First-principles data

crystal	space group	system	functional	remark	result	experimental value
Y$_2$Sc$_2$BiTe$_3$	Cmmm, No. 65	-	WC	-	D(E) averaged from about 0.2 eV below to about 0.2 eV above E$_F$ 0.620 states/eV per atom	-
Mg$_4$Co$_2$NiZn	R$\bar{3}$m, No. 166	-	DFT (r2SCAN)	-	S-wave velocity of the polycrystalline material 3.125 km s⁻¹; Debye temperature from elastic constants 416.7 K	-
CsNaTeSe	P3m1, No. 156	-	MS1	-	direction-averaged hole mass m$_h$ (harmonic mean) 1.733 mₑ	-
Ti$_3$Pd$_2$PtIn$_3$	P$\bar{6}$2m, No. 189	under uniaxial strain of +1.2% in the [0001] direction	DFT (r2SCAN)	-	D(E) averaged from about 0.2 eV below to about 0.2 eV above E$_F$ 0.406 states/eV per atom; electron spin polarization in an energy window around E$_F$ 24.64 %; largest on-site spin moment 0.591 μB; strain energy 1.032 meV/atom; uniaxial stress σ (positive in tension) 1.209 GPa	-
SrAg$_2$Sn$_3$	P6/mmm, No. 191	keeping the SrAg$_2$Al$_3$ lattice	DFT-PBEsol	-	D(E) averaged from about 0.2 eV below to about 0.2 eV above E$_F$ 0.324 states/eV per atom	-
post-perovskite MgGeO$_3$	-	biaxially strained by +1% in the (001) plane	DFT-PBEsol	-	strain energy 2.204 meV/atom; average in-plane stress (σ$_{xx}$ + σ$_{yy}$)/2 (tensile > 0) 4.046 GPa	-
Fe$_6$Cu$_3$PdNi$_2$	P4/mmm, No. 123	-	DFT-PBEsol	without LO-TO splitting	top zone-centre optical mode 283 cm^-1	-
C$_{12}$H$_{20}$CoN$_2$O$_{12}$	C2/m, No. 12	at a pressure of 2 GPa	rVV10	-	largest on-site spin moment 2.600 μB	-
SrRu$_2$Ga$_5$	Immm, No. 71	applied [010]–[100] shear of +4.5%	hybrid DFT (HSE06)	-	calculated energy gap 0.00 eV	-
C$_4$H$_8$N$_{10}$O$_8$	P$\bar{1}$, No. 2	-	DFT (LDA)	-	calculated energy gap 2.61 eV	-
PdCu$_4$Ag	F$\bar{4}$3m, No. 216	-	hybrid DFT (HSE06)	-	D(E) averaged from about 0.2 eV below to about 0.2 eV above E$_F$ 0.255 states/eV per atom	-
pyrite PdSe$_2$	-	under uniaxial strain of +2% in the [010] direction	MACE-MPA-0 (machine-learned potential)	-	volume per atom 20.5 Å^3/atom	unstrained PdSe2 (Pbca): volume = 21.20 Å³/atom (diffraction)